Q: What does PBE+D3(BJ) give for SbSeS (C2/m, No. 12) (at 1.5 GPa)?
A: The volume is 23.1 Å³ per atom.

Q: What does PBE give for BAl3PSbAs2 (Amm2)?
A: The formation energy is -0.23 eV per atom.

Task: estimate the PBEsol result for CuAgAl₂Se₄ (I4̄, No. 82) (-1% biaxial strain in the (001) plane).
Answer: volume 22.6 Å³ per atom

Task: estimate the PBEsol result for Mg₂Zn₃S₄Se (R3m, No. 160).
Answer: mean electron effective mass 0.18 electron masses

Task: estimate the rev-vdW-DF2 result for Ag₂AlBC₂ (P6̄m2, No. 187) (remark: doubtful: it includes the strain energy of another functional's geometry).
Answer: formation energy 0.73 eV per atom

Q: What does PBEsol give for wurtzite AlP (P63mc)?
A: The shear modulus (Hill average) is 44.32 GPa, the Young's modulus (Hill average) is 113.6 GPa, the elastic constant C11 is 152.2 GPa, the elastic constant C12 is 60.96 GPa and the elastic constant C13 is 45.75 GPa.

Task: estimate the r2SCAN result for Na₃LiNb₄O₁₂ (C2, No. 5) (+1.5% biaxial strain in the (001) plane) (remark: doubtful).
Answer: hole mass (harmonic mean over directions) 2.878 m_e

Task: estimate the PET-MAD-S 1.6 (machine-learned potential) result for HfZrN₂F₂ (P4̄m2, No. 115).
Answer: elastic constant C44 36.80 GPa

Task: estimate the PBE+D3 result for Zn₄SnGeSi₂N₈ (P1, No. 1) (remark: doubtful: it includes the strain energy of another functional's geometry).
Answer: formation energy -0.45 eV per atom

Q: What does HSE06@PBE give for CdMgGa₄O₈ (F4̄3m, No. 216) (-1% biaxial strain in the (001) plane)?
A: The calculated smallest direct gap is 3.901 eV.

Q: What does LDA give for InGaAlAs₃ (Pmn2₁, No. 31)?
A: The volume is 23.9 Å³ per atom.

Task: estimate the GW (G0W0@PBE) result for LuTaO₄ (P4̄m2, No. 115) (remark: doubtful).
Answer: calculated smallest direct gap 2.584 eV

Q: What does r²SCAN+rVV10 give for Mg₃SnO (Pm3̄m, No. 221)?
A: The shear modulus (Hill average) is 54.61 GPa, the Young's modulus (Hill average) is 133.4 GPa, the elastic constant C11 is 142.1 GPa, the elastic constant C12 is 48.61 GPa and the elastic constant C44 is 60.61 GPa.

Q: What does rigid-ion Morse (force field) give for NiO (R3̄m, No. 166) (+2.4% uniaxial strain along [0001])?
A: The volume is 9.3 Å³ per atom.
In experiments on unstrained NiO (Fm-3m), the volume is 9.11 Å³/atom (diffraction).

Q: What does r2SCAN give for LaBO₃ (Pnma, No. 62)?
A: The volume is 12.4 Å³ per atom.
In the lab, it shows a volume of 12.39 Å³/atom (296 K, diffraction).

Q: What does PBE give for GaP?
A: The volume is 21.3 Å³ per atom.
Measurements on it find a volume of 20.24 Å³/atom (diffraction).

Task: estimate the HSE06 result for YScInN₃ (P3m1, No. 156) (+1.5% biaxial strain in the (0001) plane).
Answer: calculated band gap 2.30 eV

Task: estimate the PET-OMat-S (machine-learned potential) result for Ba₃ZrTi₂O₉ (Cmm2, No. 35) (-0.8% biaxial strain in the (100) plane).
Answer: volume 13.9 Å³ per atom

Task: estimate the B3LYP result for Ruddlesden-Popper Sr₂TiO₄ (I4/mmm, No. 139) (+1.5% biaxial strain in the (100) plane, other dimensions held).
Answer: calculated smallest direct gap 3.932 eV

Q: What does PBE give for Y₂Si₃P₄O₃ (P4̄2₁m, No. 113)?
A: The formation energy is -1.48 eV per atom.

Q: What does PBE give for Nb4CN3 (P3m1) (-1.5% biaxial strain in the (0001) plane)?
A: The strain normal to the (0001) plane is 1.166 %.

Task: estimate the LDA result for Ru2CoNi (P4/mmm) (on the lattice of Fe2CoNi).
Answer: net magnetic moment 0.24 μB per atom

Q: What does rev-vdW-DF2 give for GeBi₃GaTe₇ (P3m1, No. 156)?
A: The formation energy is -0.18 eV per atom.

Task: estimate the PBE result for ZrTiO₄ (Pmn2₁, No. 31).
Answer: density 4.732 g/cm³, mean distance to the nearest neighbour 2.002 Å, lattice constant a 3.141 Å, lattice constant b 9.540 Å, lattice constant c 4.756 Å and mean distance from the Zr site to its 6 nearest neighbours 2.101 Å
In experiments on ZrTiO4 (orthorhombic, Pbcn), the density is 5.15 g/cm³ (theoretical density from unit cell).

Task: estimate the TPSS result for HgZnSe₂ (P3m1, No. 156) (+1.6% biaxial strain in the (10-10) plane).
Answer: volume 27.1 Å³ per atom

Q: What does r2SCAN give for orthorhombic ZrRuP (-1% uniaxial strain along [001])?
A: The lattice constant a is 6.465 Å, the lattice constant b is 3.895 Å, the lattice constant c is 7.243 Å, the density is 8.131 g/cm³, the mean distance to the nearest neighbour is 2.512 Å and the shortest distance from P to its first shell of neighbours is 2.396 Å.
Experiment gives ZrRuP (Pnma) a = 6.417, b = 3.862, c = 7.322 Å (on the paper's own axes).

Q: What does MACE-MPA-0 (machine-learned potential) give for YInB2N4 (Cm)?
A: The lowest optical phonon at the zone centre (negative if imaginary) is 60.77 cm⁻¹.

Task: estimate the PBEsol result for Sn₂CGe (P3m1, No. 156).
Answer: volume 21.7 Å³ per atom

Q: What does PBEsol give for Hg₄SeTe₃ (P4̄m2, No. 115)?
A: The formation energy is -0.15 eV per atom.

Q: What does revPBE give for FePt (Pm3̄m, No. 221) (remark: not the ground state)?
A: The net magnetic moment is 1.71 μB per atom.
Experimentally, FePt (P4/mmm) has a saturation moment per atom of 1.7 μB (magnetization).

Q: What does PBEsol give for wurtzite ZnSe?
A: The lowest optical phonon at the zone centre (negative if imaginary) is 53.35 cm⁻¹.

Task: estimate the PBE result for zinc-blende CdSe (F-43m).
Answer: hole mass (harmonic mean over directions) 0.141 m_e
Measurements on CdSe (P63mc) find a hole mass of 0.6 m_e.